Calculated properties

Rh8Al5Ga3 (R3) by PET-OMAD-S+D3(BJ) (machine-learned potential) => bulk modulus K 198 GPa
CoIn₄ (Im-3m, no. 229) by DFT-LDA => formation energy from the elements -0.02 eV atom⁻¹
PbSnO₃ (lead metastannate) (Pnma, no. 62), at a pressure of 6 GPa by GGA-PBEsol => average volume per atom 13.0 Å³ per atom [lab value: PbSnO3 (Fd-3m) at ambient pressure: volume 15.39 Å³/atom (diffraction)]
MgBe₃Se₄ (P-43m, no. 215), (001) plane strained biaxially by +3% by rSCAN => average volume per atom 19.9 Å³ per atom
KIrS₂ (P6₃/mmc, no. 194) by r²SCAN => bulk modulus K 77 GPa
PSF₃ (thiophosphoryl fluoride) (Pmn2₁, no. 31) by rev-vdW-DF2 => CBM effective mass 0.63 m₀
SrMg2Sb2O8 (R-3) by HSE => formation energy from the elements -2.01 eV atom⁻¹
LiNaBi2Se4 (P2/m) by PET-OMat-S (machine-learned potential) => average volume per atom 26.2 Å³ per atom
ordered BeGe₀.₅Si₀.₅Sb₂ (I-4, no. 82) by HSE => calculated direct band gap 1.127 eV
Cu4P3S4 (P-1) by M08-SO => calculated band-gap energy 4.47 eV
SbP₅ (Cm, no. 8), (001) plane strained biaxially by -4.5% by HSE06+D3(BJ) => calculated band-gap energy 0.00 eV
CdInSbS (R3m) by MACE-MPA-0 (machine-learned potential) => formation energy from the elements -0.34 eV atom⁻¹
In₅N₂Sb₃ (Imm2, no. 44), +0.8% [010] uniaxial strain by r²SCAN => density of states within about 0.2 eV of the Fermi energy 0.236 states/eV per atom, E(ε) − E(0) 0.357 meV atom⁻¹, applied uniaxial stress (σ > 0 for tension) 0.732 GPa
Mg₃Zn₃Se₂Te₄ (P3m1, no. 156) by DFT-LDA => reciprocal of the direction-averaged inverse hole effective mass 0.305 m₀
CaSnTeO₆ (P312, no. 149), +1% [1-100] uniaxial strain by HSE06+BSE => E_b^exc of the direct-exciton ground state 1.039 eV, refractive index n at 589 nm with electron-hole interaction 1.918
Ti₃Ge (Pm-3n, no. 223) by AM05 => reflectivity R(λ = 589 nm) 57.49 %, index of refraction n for 589 nm light 2.233, k (589 nm) 3.250, index of refraction n for 193 nm light 1.861, k (193 nm) 2.582
Ti2TaOs (P4/mmm) by WC => calculated band-gap energy 0.00 eV
RuCo₃ (P-6m2, no. 187) by r²SCAN (remark: doubtful) => average volume per atom 11.6 Å³ per atom
Pd₃InSn₂ (P-6m2, no. 187) by DFT-LDA => density of states within about 0.2 eV of the Fermi energy 0.508 states/eV per atom
CdZn4S2Se3 (Imm2) by GGA-PBEsol => calculated direct band gap 1.153 eV
Mg2PdCu3 (R-3m) by r²SCAN => density of states within about 0.2 eV of the Fermi energy 0.293 states/eV per atom
Co₅In₂Ni (R3m, no. 160) by GGA-PBEsol => crystal density 9.241 g cm⁻³, average nearest-neighbor distance ⟨d_NN⟩ 2.487 Å, a-axis length 2.735 Å, cell length c 48.51 Å, average of the 12 shortest interatomic distances from the In site 2.726 Å
Cs₃SO₄Br (P-43m, no. 215) by GGA-PBEsol => lowest optical-branch frequency at the BZ center (negative for an imaginary mode) -44.25 cm⁻¹, average high-frequency dielectric constant 2.401, polarization-averaged long-wavelength refractive index 1.550, birefringence Δn (n_e − n_o) 0.000
SrCd2As2 (P-3m1), +1.6% uniaxial strain along [0001] by PBEsol+D3 (remark: without LO-TO splitting) => highest optical phonon frequency at Γ 177 cm⁻¹